{"formula": "orthorhombic zirconium tantalum titanium silicide (ZrTaTi6Si8)", "sg": "Pmm2", "xc": "SevenNet-l3i5 (machine-learned potential)", "formation energy [eV per atom]": -0.51}
{"formula": "trigonal sodium cobalt nickel oxide (Na2CoNiO4)", "sg": "P-3m1", "case": "-1.6% biaxial strain in the (0001) plane", "xc": "DFT (PBEsol)", "magnetic moment [μB per atom]": 0.13}
{"formula": "WMo", "sg": "Cmme", "case": "-0.75% biaxial strain in the (001) plane", "xc": "DFT (PBEsol)", "calculated band gap [eV]": 0.00}
{"formula": "monoclinic NbWAsP3", "sg": "Cm", "case": "-1.2% biaxial strain in the (001) plane", "xc": "DFT (PBE)", "density of states within about 0.2 eV of the Fermi level [states/eV per atom]": 0.368}
{"formula": "tetragonal copper zinc tin oxide (Cu2ZnSnO4)", "sg": "P4mm", "case": "at 3 GPa", "xc": "r2SCAN+D3(BJ)", "density of states within about 0.2 eV of the Fermi level [states/eV per atom]": 0.266}
{"formula": "monoclinic ScTaSb2Cl2", "sg": "P2/m", "case": "on the lattice of ScTaBi2Cl2", "xc": "PBE+D3(BJ)", "mean distance to the nearest neighbour [Å]": 2.635, "mean distance from the Sb site to its 5 nearest neighbours [Å]": 3.029}
{"formula": "CdCr2S4 thiospinel", "case": "spins ferromagnetic", "xc": "DFT (PBEsol)", "largest spin moment on one atom [μB]": 2.712, "observed": "CdCr2S4 (normal cubic spinel, Fd-3m): ordered moment 3 μB (single crystal, for Cr, 2 K, SQUID magnetometry)"}
{"formula": "hexagonal CdMnAsCl", "sg": "P-6m2", "xc": "PBE+D3(BJ)", "volume [Å³ per atom]": 24.6}